First-principles data

Task: estimate the DFT (r2SCAN) result for ScHfNbO6 (P-31c).
Answer: density 6.308 g/cm³, mean distance to the nearest neighbour 2.021 Å, lattice constant a 5.268 Å, lattice constant c 9.033 Å and mean distance from the Sc site to its 6 nearest neighbours 2.161 Å

Q: What does SCAN give for Mg5SSeTe3 (R3m) (-0.8% uniaxial strain along [0001])?
A: The calculated band gap is 2.26 eV.

Measurements on MnAu2 (I4/mmm) find an ordered moment of 3.6 μB (powder, for Mn, 0 K, neutron diffraction).
Q: What does r²SCAN+SOC give for MnAu2 (I4/mmm)?
A: The density of states within about 0.2 eV of the Fermi level is 0.315 states/eV per atom, the largest spin moment on one atom is 4.103 μB and the largest orbital moment on one atom, in size is 0.011 μB.

Q: What does DFT (r2SCAN) give for In4Ni4BiSb3 (P-43m) (remark: without LO-TO splitting)?
A: The highest zone-center phonon frequency is 183 cm-1.

Task: estimate the hybrid DFT (HSE06) result for Cd5ZnSSe5 (R3) ((0001)-plane biaxial strain: -1%).
Answer: calculated band gap 1.75 eV

Task: estimate the HSE06+D3 result for HP1-SiS2 (P21/c) (under uniaxial strain of +1.6% in the [010] direction).
Answer: calculated band gap 4.35 eV

Q: What does DFT (PBEsol) give for KNaTl2O2 (Cm)?
A: The formation energy is -0.95 eV/atom.

Task: estimate the MACE-MPA-0 (machine-learned potential) result for Rb4Pd2As3P (Pm).
Answer: bulk modulus 23 GPa